Task: estimate the QSGW with the vertex result for BLiO<sub>2</sub> (I-42d, tetragonal).
Answer: bandgap E<sub>g</sub> (QSGW + vertex) 11.65 eV and vertex-corrected QSGW direct band gap 11.72 eV
Experiment gives BLiO2 (P21/c) an optical gap of 7.56 eV (vacuum-UV transmission cutoff).

Task: estimate the GGA-PBE result for BiO<sub>3</sub>Sb (I4<sub>1</sub>md, tetragonal).
Answer: mean atomic volume 18.9 Å3/atom

Task: estimate the r2SCAN+U fit to orders, Monte Carlo result for spinel MnFe2O4 (Fd-3m) (transition: Curie).
Answer: T<sub>C</sub> from J<sub>ij</sub> fitted to energies of spin configurations 536 K
In the lab, MnFe2O4 (Fd-3m) shows a Curie temperature of 573 K (spinel, about 80% normal spinel).

Q: What does r2SCAN+rVV10 give for AgCl<sub>6</sub>CsSi (P-42<sub>1</sub>m, tetragonal)?
A: The heat of formation is -1.49 eV per atom.